First-principles data

## BiGaTeO$_6$ (P312, #149)
r2SCAN+rVV10 results
volume per atom: 12.7 Å³ per atom

## MgAg$_6$Al$_3$ (P2$_1$/m, #11)
r2SCAN meta-GGA results
volume per atom: 16.7 Å³ per atom

## Cu$_7$MgP$_8$N$_{16}$ (I$\bar{4}$, #82), NSP calculation
B3LYP results
volume per atom: 10.0 Å³ per atom

## Hf$_5$Sn$_3$B (P6$_3$/mcm, #193)
r2SCAN meta-GGA results
volume per atom: 19.7 Å³ per atom

## RuGa$_2$ (Fddd, #70)
r2SCAN meta-GGA results
volume per atom: 14.0 Å³ per atom

## K$_4$BaTa$_6$Si$_4$O$_{26}$ (Amm2, #38)
r2SCAN meta-GGA results
volume per atom: 13.5 Å³ per atom

## SrIn$_2$As$_2$ (P6$_3$/mmc, #194)
r2SCAN meta-GGA results
volume per atom: 28.5 Å³ per atom

## potassium trisulfide (Cmc2$_1$, #36)
r2SCAN+rVV10 results
volume per atom: 26.3 Å³ per atom
measured: volume = 27.08 Å³/atom (diffraction)

## Rh$_2$Sn$_3$ (P6$_3$/mmc, #194)
r2SCAN meta-GGA results
volume per atom: 20.4 Å³ per atom

## PdAuIn2 (Fm-3m)
r2SCAN meta-GGA results
volume per atom: 18.7 Å³ per atom

## Ca$_2$Zn$_5$Si (Amm2, #38)
r2SCAN meta-GGA results
volume per atom: 19.5 Å³ per atom

## strontianite (strontium carbonate)
r2SCAN meta-GGA results
volume per atom: 12.9 Å³ per atom
measured: volume = 12.76 Å³/atom (diffraction)

## Sr$_3$Ac$_2$Sn$_4$ (Pnma, #62), NSP calculation
r2SCAN+rVV10 results
volume per atom: 35.4 Å³ per atom

## GeAs4Se8 (F-43m)
r2SCAN+rVV10 results
volume per atom: 25.4 Å³ per atom

## fcc gold, NSP calculation
r2SCAN meta-GGA results
volume per atom: 17.6 Å³ per atom
measured: Au (Fm-3m): volume = 16.88 Å³/atom (293 K, diffraction)

## Lu3SnO (Pm-3m)
r2SCAN meta-GGA results
volume per atom: 20.0 Å³ per atom